PET-MAD-S 1.6+D3(BJ) (machine-learned potential) run on As2S3 (P-1), +1% uniaxial strain along [010] finished: energy difference ΔE with respect to the unstrained lattice = 0.204 meV atom⁻¹, uniaxial stress (tension positive) = 0.201 GPa
GGA-PBEsol run on Ba2GaTaO6 (Fm-3m) finished: Debye temperature from elastic constants = 476.7 K
GGA-PBEsol run on γ-TiAl (P4/mmm), -1% uniaxial strain along [001] finished: electronic density of states near the Fermi level (within about 0.2 eV) = 0.910 states/eV per atom, ⟨v_F⟩ = 3.662 10⁵ m/s, energy difference ΔE with respect to the unstrained lattice = 0.562 meV atom⁻¹, uniaxial stress (tension positive) = -1.193 GPa
HISS run on Rb2NiCl5 (I4mm) finished: lowest ω_opt(Γ) (< 0 if imaginary) = 35.82 cm^-1
AM05 run on AgCu₂ (Cmcm, #63), [100]–[010] shear strain: +4.5% finished: electronic density of states near the Fermi level (within about 0.2 eV) = 0.299 states/eV per atom
GGA-PBEsol run on Sc₂Ir₃PdSi₄ (P-4m2, #115) finished: lowest ω_opt(Γ) (< 0 if imaginary) = 56.33 cm^-1
HSE03 run on Mn₃ZnGe₂ (P6/mmm, #191) finished: calculated energy band gap = 0.00 eV
HSE run on cubic antiperovskite Ca₃GeO finished: average volume per atom = 21.0 A^3/atom; vs experimental value: volume = 21.14 Å³/atom (diffraction)
GGA-PBEsol run on LaZnAg₃Si₂ (Amm2, #38) (remark: doubtful: the k-mesh, or the interpolation on it, may be too coarse) finished: electronic density of states near the Fermi level (within about 0.2 eV) = 0.328 states/eV per atom
GGA-PBEsol run on NbIrSi (Pnma, #62) finished: formation enthalpy = -0.91 eV/atom
r²SCAN run on Sc₄SeTe₂ (R-3m, #166) finished: electronic density of states near the Fermi level (within about 0.2 eV) = 0.982 states/eV per atom
r²SCAN run on strontia (SrO) (P6₃/mmc, #194) (remark: doubtful) finished: compression modulus = 75 GPa; vs experimental value: SrO (Fm-3m): bulk modulus = 84.4 GPa (240 K, from single-crystal elastic constants)
r²SCAN run on Rb₆Fe₂O₅ (Cm, #8) finished: magnetic moment = 0.00 μ_B/atom
HSE run on V₅CrRu₄ (P4/mmm, #123) finished: average volume per atom = 12.9 A^3/atom
GGA-PBEsol run on MgCd3Po4 (P-43m) finished: lowest ω_opt(Γ) (< 0 if imaginary) = 20.77 cm^-1
MACE-MPA-0+D3(BJ) (machine-learned potential) run on Cu₂AlGaO₄ (R-3m, #166) finished: elastic stiffness coefficient c44 = 33.29 GPa, ν_H = 0.322, polycrystalline P-wave velocity = 6.649 km s⁻¹, aggregate shear-wave velocity V_S = 3.405 km s⁻¹, Debye temperature from elastic constants = 517.2 K
vdW-DF-cx run on ScIn₃S₆ (R-3, #148) (remark: doubtful: it includes the strain energy of another functional's geometry) finished: ΔE vs. R3 order = -10.18 meV atom⁻¹
DD-RSH-CAM run on C₂H₆O₆ (P2₁/c, #14) finished: calculated energy band gap = 8.61 eV
HSE run on Cd4Pd2GaAl (P-6m2) (remark: doubtful: it includes the strain energy of another functional's geometry) finished: formation enthalpy = -0.42 eV/atom
GGA-PBEsol run on rock-salt indium(III) phosphide (Fm-3m, #225), -1.5% biaxial strain parallel to (001) finished: electronic density of states near the Fermi level (within about 0.2 eV) = 0.510 states/eV per atom, ⟨v_F⟩ = 7.560 10⁵ m/s, energy difference ΔE with respect to the unstrained lattice = 5.462 meV atom⁻¹, mean in-plane stress (negative in compression) = -2.995 GPa
GGA-PBEsol run on PdZn (Pmmn, #59) finished: electronic density of states near the Fermi level (within about 0.2 eV) = 0.323 states/eV per atom, ⟨v_F⟩ = 8.130 10⁵ m/s, isotropic shear modulus μ (Hill approximation) = 34.80 GPa, E_VRH = 96.88 GPa, ν_H = 0.392, polycrystalline P-wave velocity = 4.392 km s⁻¹
GGA-PBEsol run on Nb₄Mn₄Ni₄Al₃Ga (P-43m, #215) finished: lattice parameter a = 5.920 Å, D_calc = 7.818 g/cc, average nearest-neighbour interatomic distance = 2.561 Å
r²SCAN run on BiSbOSe₂ (Cmc2₁, #36) finished: formation enthalpy = -0.60 eV/atom
MACE-MPA-0 (machine-learned potential) run on Pd₃In₂ (P-3m1, #164) finished: elastic stiffness coefficient c11 = 96.64 GPa, elastic stiffness coefficient c12 = 105.9 GPa, elastic stiffness coefficient c13 = 50.08 GPa, elastic stiffness coefficient c33 = 162.8 GPa, elastic stiffness coefficient c44 = 16.29 GPa